Calculated properties

Q: What does HSEsol give for tetragonal N1 Ru1 Zr1 (P4/nmm)?
A: The theoretical energy band gap is 0.0 eV.

Task: estimate the DFT (LDA) result for half-Heusler TiPdSn (F-43m).
Answer: theoretical energy band gap 0.5 eV

In experiments on PbSb2O6 (P-31m), the optical gap is 3.54 eV (taking the edge as indirect, at an unstated temperature, by diffuse reflectance, on a powder).
Task: estimate the vdW-DF-cx result for PbSb2O6 (P-31m).
Answer: theoretical energy band gap 1.7 eV

Experimentally, AlN (wurtzite, P63mc) at ambient pressure has a band gap of 6.28 eV (300 K).
Q: What does DFT (LDA) give for wurtzite AlN (P63mc) (at 2 GPa)?
A: The theoretical energy band gap is 4.3 eV.

As measured, In1 P1 (F-43m) has a band gap of 1.3 eV (p-type).
Task: estimate the r2SCANh result for In1 P1 (at a pressure of 6 GPa).
Answer: theoretical energy band gap 2.1 eV

Task: estimate the DFT (LDA) result for trigonal B1 Ga1 P2 (P3m1) (under biaxial strain of -2% in the (0001) plane).
Answer: theoretical energy band gap 0.0 eV

In experiments on unstrained CaSe (NaCl type, Fm-3m), the band gap is 3.85 eV (single crystal, 2 K, indirect, X conduction band to Γ valence band).
Q: What does GW (G₀W₀@PBE) give for rock-salt CaSe (-3% biaxial (001) strain at constant perpendicular cell length)?
A: The theoretical energy band gap is 3.3 eV.

Q: What does DFT-PBEsol give for perovskite KMgF$_3$ (Pm-3m)?
A: The theoretical energy band gap is 7.1 eV.

In experiments on SrTe (Fm-3m) at ambient pressure, the smallest direct gap is 3.6 eV (optical spectroscopy).
Task: estimate the HSE06@PBE result for rock-salt SrTe (Fm-3m) (at a pressure of 1 GPa).
Answer: theoretical energy band gap 2.3 eV

Q: What does WC give for tetragonal Cd1 Te2 Zn1 (P-4m2)?
A: The theoretical energy band gap is 0.8 eV.

Q: What does GW (G₀W₀@LDA) give for Al3AsSb2 (P3m1) (+1.5% uniaxial strain along [0001])?
A: The theoretical energy band gap is 0.7 eV.

Q: What does DFT-HSE06 give for tetragonal B1 In1 Sb2 (P-4m2)?
A: The theoretical energy band gap is 0.0 eV.

Task: estimate the DFT-PBE result for trigonal B2 N1 P1 (P3m1) (under biaxial strain of +1.5% in the (0001) plane).
Answer: theoretical energy band gap 0.7 eV

In the lab, unstrained GaP0.5As0.5 (alloy, F-43m) shows a band gap of 2.05 eV.
Q: What does DFT-HSE06 give for CuAu-ordered Ga2PAs (P-4m2) (-2% biaxial strain in the (001) plane)?
A: The theoretical energy band gap is 1.7 eV.

Task: estimate the DFT (LDA) result for tetragonal Al1 As2 B1 (P-4m2) (at a pressure of 2 GPa).
Answer: theoretical energy band gap 0.6 eV

Q: What does DFT (LDA) give for tetragonal C1 N1 Ta1 Ti1 (P4/mmm)?
A: The theoretical energy band gap is 0.0 eV.

When Al1 As1 (F-43m) is measured, the band gap is 2.13 eV (indirect).
Q: What does GW (G₀W₀@PBE) give for Al1 As1?
A: The theoretical energy band gap is 2.0 eV.

Task: estimate the DFT-PBEsol result for tetragonal Ca1 Cr1 O4 (I4$_1$/amd).
Answer: theoretical energy band gap 2.3 eV

Experimentally, BaF2 (Fm-3m) at ambient pressure has a band gap of 10.6 eV.
Q: What does LDA (VWN) give for cubic BaF$_2$ (at a pressure of 2.5 GPa)?
A: The theoretical energy band gap is 6.7 eV.

In experiments on unstrained C (diamond, Fd-3m), the band gap is 5.47 eV.
Task: estimate the DFT-PBEsol result for C (Fd-3m) (+1.6% biaxial strain in the (001) plane, other dimensions held).
Answer: theoretical energy band gap 3.6 eV

Q: What does GW (G₀W₀@PBE) give for cubic Li$_2$S (under biaxial strain of -1.2% in the (111) plane)?
A: The theoretical energy band gap is 5.0 eV.

Experiment gives LaS (Fm-3m) at ambient pressure a band gap of 0 eV (a metal, no gap).
Task: estimate the DFT-r2SCAN result for rock-salt LaS (Fm-3m) (at 1.5 GPa).
Answer: theoretical energy band gap 0.0 eV

Experiment gives unstrained Zr2Ni (I4/mcm) a band gap of 0 eV (a metal, no gap).
Task: estimate the DFT-PBEsol result for C16 Zr$_2$Ni (fixed Zr$_2$Si cell).
Answer: theoretical energy band gap 0.0 eV

Q: What does B3LYP give for tetragonal B1 In1 N2 (P-4m2) (under biaxial strain of +1% in the (001) plane)?
A: The theoretical energy band gap is 2.5 eV.